crystal & symmetry & system & theory & result & experiment \\
\hline
orthorhombic perovskite NaMnF$_{3}$ & - & - & r2SCAN & max. atomic spin moment m$_{s}$ 4.600 Bohr magnetons & - \\
CsCl & Pm$\bar{3}$m & (110)-plane biaxial strain: -3% & PET-OMAD-S (machine-learned potential) & volume 32 A^3/atom & unstrained CsCl (Pm-3m): volume = 35.04 Å³/atom (diffraction) \\
OsBC & P6$_{3}$mc & - & PET-OMat-S (machine-learned potential) & volume 9 A^3/atom & - \\
Hf$_{3}$Se$_{5}$Te & - & isolated sheet, uniaxially strained by +0.8% along a shortest lattice vector & HSE06@PBE & calculated VBM–CBM gap 1.2 eV & - \\
InGaN2 & Cm & +1.5% uniaxial strain along [010] & PBE & direction-averaged hole mass m$_{h}$ (harmonic mean) 0.157 m_0; ΔE vs. the undeformed cell 1.805 meV per atom; longitudinal stress in uniaxial tension (+) or compression (−) 2.854 GPa & - \\
MnNi$_{3}$Al$_{2}$ & P4/mmm & uniaxial strain ε = -2.25% along [100] & PBEsol & D(E) averaged from about 0.2 eV below to about 0.2 eV above E$_{F}$ 0.542 states/eV per atom; spin polarisation near the Fermi level -18.58 %; max. atomic spin moment m$_{s}$ 3.397 Bohr magnetons; ΔE vs. the undeformed cell 1.628 meV per atom; longitudinal stress in uniaxial tension (+) or compression (−) -2.075 GPa & - \\
Pt$_{4}$GeSi$_{3}$ & Pm & - & PET-MAD-S 1.6 (machine-learned potential) & E$_{form}$ -0.6 eV per atom & - \\
kotoite-type Mg$_{3}$B$_{2}$O$_{6}$ & - & - & PBEsol & direction-averaged hole mass m$_{h}$ (harmonic mean) 3.304 m_0 & - \\